First-principles data

[r2SCAN] Ce3Co2Ge7 (cerium cobalt germanide) [#65]: formation energy per atom = -0.61 eV atom⁻¹
[r2SCAN] CaRe2O6 [P21/c]: formation energy per atom = -2.10 eV atom⁻¹
[PBE] CaTb2Mg2 [I4/mmm]: shear modulus = 18 GPa, Young's modulus of elasticity = 45 GPa
[r2SCAN+rVV10] TlScZrS6 (thallium scandium zirconium sulfide) [#12]: mean atomic volume = 21.9 Å³ per atom
[r2SCAN] intermetallic Sm2Pt2Hg [#127]: formation energy per atom = -1.10 eV atom⁻¹
[HSE06] 12R-Cs2NaAlF6: calculated smallest valence-to-conduction band separation at the same k-point = 9.23 eV
[PBE] Sc4Ti2GeSi3 [#38]: mass per unit volume = 3.92 g/cm^3, signed distance to the hull of all other phases (positive above) = 95 meV per atom, cohesive energy = 5.16 eV atom⁻¹, electronic DOS g(EF) = 1.22 per eV per atom
[r2SCAN+U+rVV10] K3NaFeCl6 (potassium sodium iron chloride) [#11]: mean atomic volume = 41.2 Å³ per atom; vs measured: K3NaFeCl6 (R-3c): volume = 25.49 Å³/atom (10 K, diffraction)
[PBE] hcp hafnium metal [#194]: shear modulus = 56 GPa, Young's modulus of elasticity = 143 GPa; vs measured: shear modulus = 56 GPa (293 K), Young's modulus = 140 GPa (298 K)
[HSE06] Cs2Ca3Ge8 (cesium calcium germanide) [#148]: calculated band gap Eg = 1.30 eV
[r2SCAN] half-Heusler ZrPdGe: net magnetization = 0.00 μB/atom
[r2SCAN] WIrB4 [Pmmn], no spin: bulk modulus = 316 GPa
[r2SCAN+U] Cr2OsO6 (chromium osmium oxide) [#136]: μ_0M_s = 0.00 T, min(E_non-FM) − EFM = -41.6 meV per magnetic atom
[PBE] BaBePH [P3m1]: formation energy per atom = -0.69 eV atom⁻¹
[PBE] Ta2NbSiB [Cmmm]: mean atomic volume = 14.3 Å³ per atom
[r2SCAN+rVV10] PtBiSb (platinum bismuth antimonide) [#198]: shear modulus = 50 GPa, Young's modulus of elasticity = 131 GPa
[r2SCANh] BeScGaS4 (beryllium scandium gallium sulfide) [#62]: calculated band gap Eg = 2.43 eV
[r2SCAN] LaFe2Si2 (lanthanum iron silicide) [#139], spin polarization neglected: mass per unit volume = 6.27 g/cm^3, cohesive energy = 4.94 eV atom⁻¹, electronic DOS g(EF) = 0.533 per eV per atom
[r2SCAN] NaNbO3 [Fddd]: formation energy per atom = -2.67 eV atom⁻¹; vs measured: NaNbO3 (Pbcm): formation enthalpy = -1315.9 kJ/mol (298 K)
[r2SCAN] intermetallic NbCo2Pd [#139]: mass per unit volume = 9.57 g/cm^3, signed distance to the hull of all other phases (positive above) = 132 meV per atom, cohesive energy = 5.06 eV atom⁻¹, electronic DOS g(EF) = 0.63 per eV per atom
[PBE] Cs3Cr2I3Br6 [R3m]: maximum magnetic moment on an individual atom = 2.78 μB, μ_0M_s = 0.00 T, min(E_non-FM) − EFM = -1 meV per magnetic atom
[r2SCAN+U] Cs2CaCrF6 (cesium calcium chromium fluoride) [#123]: maximum magnetic moment on an individual atom = 3.19 μB, μ_0M_s = 0.00 T, min(E_non-FM) − EFM = -14 meV per magnetic atom
[r2SCAN+rVV10] AlCrO2(OH)2 [#156]: calculated smallest valence-to-conduction band separation at the same k-point = 3.21 eV
[PBE] Ce3TiP5 (cerium titanium phosphide) [#193]: net magnetization = 0.17 μB/atom